As measured, AgTcO4 (I41/a) has a volume of 13.84 Å³/atom (100 K, diffraction). Within r²SCAN+rVV10, silver pertechnetate in I4_1/amd is found to have a cell volume per atom of 15 Å³/atom.
Nb3O12Ta5 in P1 was studied in HSE, where its magnetic moment equals 0.0 μB per atom.
Within HSE, Ca2HgAs2 in Cmc21 is found to have a ΔEf of -1.0 eV per atom.
InAlO3 in R3c (carriers: electrons) was studied in a model fitted to full electron-phonon transport (PBEsol, on bands fitted to HSE06's), where its n-type PF_max (averaged over directions, model fitted to full electron-phonon matrix elements) equals 4.4 μW/(cm K²).
Within r²SCAN, hexagonal gadolinium(III) oxide is found to have a maximum local magnetic moment of 6.84 Bohr magnetons, a Js of 0.00 T and an E(lowest non-FM order) − E(FM) of -5 meV per magnetic atom.
Within r²SCAN, a (101) slab of CaNi2O4 in P2_1/m is found to have a surface energy per unit area of 0.9 J/m^2.
CuTeSeI in P21/c was studied in HSE, where its computed minimum vertical gap between the valence and conduction bands equals 1.47 eV.
C2MoZr in R-3m was studied in r²SCAN, where its cell volume per atom equals 12 Å³/atom.
Within r²SCAN, Li5Sn2 in R-3m is found to have a photon-energy span of the hyperbolic band of 0.00 eV, a chroma √(a*² + b*²) of 6, a CIELAB lightness of 68, a CIELAB a* of -1, a b* of -6 and a minimum principal-axis plasma energy ħω_p,min of 3.88 eV.
BiCdO3 in R3 (wavelength: 430, thickness: 400, diameter: 20, bias: 0.8, gap: G0W0, bands: semilocal) was studied in a photodiode's simulation (drift-diffusion, with G0W0's gap and AMSET on r²SCAN's bands), where its PD bandwidth equals 9.97 GHz, its photodiode quantum efficiency (QE) at 430 nm equals 97 %, its efficiency-bandwidth product equals 9.63 GHz and its photodiode saturation current density equals 3470.4 A/cm².
Ga5GeNi3 in P3m1 was studied in r²SCAN, where its volumetric mass density equals 7.43 g/cm^3, its ΔE vs. competing phases equals 52 meV per atom, its cohesive energy per atom equals 3.87 eV per atom and its DOS at EF equals 0.36 per eV per atom.
Within r²SCAN+rVV10, HfNS in P-3m1 is found to have a magnetic moment of 0.0 μB per atom.
Within r²SCAN, NV3 in C222_1 is found to have a G-modulus of 100 GPa and a tensile modulus of 263 GPa.
Within r²SCAN+U, K16Na2Ni9O18 in I4/mmm is found to have a cell volume per atom of 19 Å³/atom.
PNS in P212121 was studied in r²SCAN+D4, where its ΔEf equals -0.2 eV per atom.
CNNbZr in P6_3mc was studied in r²SCAN, where its magnetic moment equals 0.0 μB per atom.